DFT results

Mo₂S₃Se, two-dimensional crystal, strained -2.4% along both in-plane axes | r²SCAN (remark: doubtful) | valence band maximum below the vacuum level 6.09 eV
Sn₅SbAs₆ [No. 8] | PBE | N(E) within ~0.4 eV of EF 0.413 states/eV per atom
ZrV₄N₅ [No. 71] | r²SCAN | N(E) within ~0.2 eV of EF 0.674 states/eV per atom
ZrAl [P4/mmm] | PET-MAD-S 1.6 (machine-learned potential) | V/N 19.2 Å³/atom
ScInGa₂O₆ [No. 146] | r²SCAN+rVV10 | calculated minimum direct band gap 3.637 eV
K₂AgGaF₆ [No. 225] | PBEsol | V/N 15.4 Å³/atom
InGaSe2, sheet | rev-vdW-DF2 (remark: doubtful) | valence band maximum below the vacuum level 6.03 eV
Ca₄NiFe₈O₁₇ [No. 1] | PBE+U | largest single-site spin moment (m_max) 4.280 Bohr magnetons
ZrSiC2 [R3m], +0.75% uniaxial strain along [0001] | PBEsol (remark: doubtful) | mean electronic dielectric constant ε∞ 14.92 | n_avg (long-wavelength limit, mean over directions) 3.862
TaMoC₂ [No. 123], -2% strain applied along the [110] axis | r²SCAN+D3(BJ) | V/N 10.5 Å³/atom
zinc-blende GaAs [F-43m], +0.8% uniaxial strain along [110] | PBE+D3(BJ) | strain energy Es 0.485 meV/atom | axial stress under uniaxial loading (tensile positive) 0.850 GPa
trigonal tellurium [No. 154], -0.8% strain applied along the [112̄0] axis | PET-OMAD-S+D3(BJ) (machine-learned potential) (remark: doubtful) | frequency of the lowest Γ-point optical mode (negative values denote imaginary frequencies) 47.03 1/cm
InGa₃O₆ [No. 146] | PBE0@PBE | calculated minimum direct band gap 4.625 eV [experiment: In0.5Ga1.5O3 (alloy, monoclinic beta-Ga2O3 type (dominant), C2/m): band gap 4.55 eV (film)]
SrCaHfMnO₆ [No. 47] | PBEsol | largest single-site spin moment (m_max) 2.643 Bohr magnetons
δ-Al3Ni2 [P-3m1] | PBE | N(E) within ~0.2 eV of EF 0.270 states/eV per atom | direction-averaged Drude plasma frequency 5.336 eV | ωp (basal plane) 5.681 eV | c-axis Drude plasma frequency 4.568 eV | directionally averaged resistivity–mean free path product 13.44 10⁻¹⁶ Ω m² | product of resistivity and electron mean free path in the ab plane 11.92 10⁻¹⁶ Ω m²
β-tridymite silica | r²SCAN (remark: doubtful) | directionally averaged hole effective mass (harmonic mean) 1.472 m_0